rock-salt LaTe in Fm-3m (-1.5% biaxial strain in the (110) plane) was studied in DFT-PBE, where its density of states N(E) averaged over approximately EF ± 0.2 eV equals 0.710 states/eV per atom and its Fermi velocity averaged over the Fermi surface equals 6.197 10⁵ m/s. Ga2AsBi in #115 (under 1 GPa pressure) was studied in SCAN (remark: doubtful: the cells may differ in a second way, such as a distortion that only some of them made, so their differences needn't come from the stated change), where its density of states N(E) averaged over approximately EF ± 0.2 eV equals 0.383 states/eV per atom and its Fermi velocity averaged over the Fermi surface equals 10.85 10⁵ m/s. Within DFT-PBE, NiCu in #221 (remark: doubtful) is found to have a density of states N(E) averaged over approximately EF ± 0.2 eV of 1.206 states/eV per atom and a spin polarisation near the Fermi level of -46.80 %. ZrWGa6 in #12 was studied in DFT-PBE, where its density of states N(E) averaged over approximately EF ± 0.2 eV equals 0.350 states/eV per atom. Within DFT-PBEsol, VTiCN in #123 is found to have a density of states N(E) averaged over approximately EF ± 0.2 eV of 0.531 states/eV per atom, a Fermi velocity averaged over the Fermi surface of 4.939 10⁵ m/s, a VRH shear modulus G of 208.4 GPa, a VRH Young's modulus of 509.1 GPa, an elastic tensor component C11 of 537.4 GPa and an elastic tensor component C12 of 216.9 GPa. Within r2SCAN+rVV10, Ge2VSbSe5 in P3m1 is found to have a density of states N(E) averaged over approximately EF ± 0.2 eV of 0.325 states/eV per atom, a spin polarisation near the Fermi level of 91.35 % and a largest single-site spin moment (m_max) of 2.164 μB. Within rSCAN, TiNbO4 in #119 (-1.2% (001) biaxial strain) is found to have a density of states N(E) averaged over approximately EF ± 0.2 eV of 0.447 states/eV per atom, a spin polarisation near the Fermi level of 77.46 % and a largest single-site spin moment (m_max) of 0.465 μB. CoNi2Ge6 in #71 (in the CoNi2Si6 lattice) was studied in vdW-DF-cx, where its density of states N(E) averaged over approximately EF ± 0.2 eV equals 0.242 states/eV per atom. Pb4C3Ge in #115 was studied in PBE+D3(BJ) (remark: doubtful), where its density of states N(E) averaged over approximately EF ± 0.2 eV equals 0.176 states/eV per atom. Re2Co4TlGa in R-3m (on the lattice of Mn2Co4TlGa) was studied in DFT-PBEsol, where its density of states N(E) averaged over approximately EF ± 0.2 eV equals 1.219 states/eV per atom, its spin polarisation near the Fermi level equals -11.35 % and its largest single-site spin moment (m_max) equals 1.042 μB. Hf3ZrN4 in C2/m (-3% uniaxial strain along [010]) was studied in DFT-PBEsol, where its density of states N(E) averaged over approximately EF ± 0.2 eV equals 0.287 states/eV per atom, its energy relative to the unstrained structure equals 12.46 meV atom⁻¹ and its uniaxial normal stress (compression negative) equals -11.45 GPa. Within DFT-PBEsol, Ba2MnCrO6 in #123 (remark: not the ground state) is found to have a density of states N(E) averaged over approximately EF ± 0.2 eV of 0.421 states/eV per atom, a spin polarisation near the Fermi level of 91.56 %, a VRH shear modulus G of 105.6 GPa, a VRH Young's modulus of 263.6 GPa, an elastic tensor component C11 of 277.4 GPa and an elastic tensor component C12 of 124.2 GPa. Hf2Zr2TiN5 in #166 (+1% (0001) biaxial strain) was studied in WC, where its density of states N(E) averaged over approximately EF ± 0.2 eV equals 0.374 states/eV per atom. Within DFT-PBE, WTiS2Se2 in #156 is found to have a density of states N(E) averaged over approximately EF ± 0.2 eV of 0.311 states/eV per atom. MoSn2S3Se3 in #156 (under 0.5 GPa pressure) was studied in DFT-PBEsol (remark: doubtful), where its density of states N(E) averaged over approximately EF ± 0.2 eV equals 0.200 states/eV per atom. Within DFT-PBE, Fe3Ni3Se4 in #8 is found to have a density of states N(E) averaged over approximately EF ± 0.2 eV of 0.910 states/eV per atom, a spin polarisation near the Fermi level of -43.99 % and a largest single-site spin moment (m_max) of 2.621 μB. HfTi2V2N5 in R3m (+1.6% biaxial strain in the (0001) plane) was studied in DFT-PBE, where its density of states N(E) averaged over approximately EF ± 0.2 eV equals 0.643 states/eV per atom, its energy relative to the unstrained structure equals 6.095 meV atom⁻¹ and its average in-plane stress (σxx + σyy)/2 (tensile > 0) equals 6.079 GPa. LuNbSe6 in Pm (at 4 GPa) was studied in DFT (LDA), where its density of states N(E) averaged over approximately EF ± 0.2 eV equals 0.261 states/eV per atom. SrPbNb2O6 in P4/mmm (-2% uniaxial strain along [001]) was studied in DFT-PBEsol, where its density of states N(E) averaged over approximately EF ± 0.2 eV equals 0.298 states/eV per atom. Within DFT-PBEsol, VGaP in #189 is found to have a density of states N(E) averaged over approximately EF ± 0.2 eV of 0.726 states/eV per atom. cubic SrRuO3 in Pm-3m was studied in DFT-PBE, where its density of states N(E) averaged over approximately EF ± 0.2 eV equals 0.548 states/eV per atom, its spin polarisation near the Fermi level equals 5.58 % and its largest single-site spin moment (m_max) equals 1.009 μB. Measurements on SrRuO3 (Pnma) find an ordered moment of 1.4 μB (for Ru, at a low temperature, by neutron diffraction, on a powder). BiCoS3 in #99 (uniaxially strained by +1% along [001]) was studied in DFT (LDA), where its density of states N(E) averaged over approximately EF ± 0.2 eV equals 0.746 states/eV per atom, its energy relative to the unstrained structure equals 0.039 meV atom⁻¹ and its uniaxial normal stress (compression negative) equals 0.490 GPa. Sc3LaN in #221 was studied in revTPSS, where its density of states N(E) averaged over approximately EF ± 0.2 eV equals 1.172 states/eV per atom. Hg2PCl in R3m was studied in DFT-PBEsol, where its density of states N(E) averaged over approximately EF ± 0.2 eV equals 0.157 states/eV per atom and its Fermi velocity averaged over the Fermi surface equals 3.208 10⁵ m/s. Within rev-vdW-DF2, Ge2SSe3 in #156 is found to have a density of states N(E) averaged over approximately EF ± 0.2 eV of 0.253 states/eV per atom. W3GeSi5 in #42 (uniaxially strained by -1% along [001]) was studied in PBE+SOC (remark: doubtful), where its density of states N(E) averaged over approximately EF ± 0.2 eV equals 0.085 states/eV per atom. Within DFT (r2SCAN), AgCuAl4 in #123 is found to have a density of states N(E) averaged over approximately EF ± 0.2 eV of 0.268 states/eV per atom. Pt6GaPb in #123 (+0.5% (100) biaxial strain) was studied in WC, where its density of states N(E) averaged over approximately EF ± 0.2 eV equals 0.508 states/eV per atom. Hf2TiMoSi4 in #47 was studied in DFT (r2SCAN), where its density of states N(E) averaged over approximately EF ± 0.2 eV equals 0.544 states/eV per atom. Within DFT-PBEsol, TaVN2 in #187 (+2% (0001) biaxial strain) is found to have a density of states N(E) averaged over approximately EF ± 0.2 eV of 0.131 states/eV per atom, an energy relative to the unstrained structure of 17.93 meV atom⁻¹ and an average in-plane stress (σxx + σyy)/2 (tensile > 0) of 14.63 GPa. Ti2S3Se in P3m1 was studied in rev-vdW-DF2 (remark: doubtful), where its density of states N(E) averaged over approximately EF ± 0.2 eV equals 0.265 states/eV per atom. AsAlN2 in #156 was studied in DFT-PBEsol, where its density of states N(E) averaged over approximately EF ± 0.2 eV equals 0.340 states/eV per atom.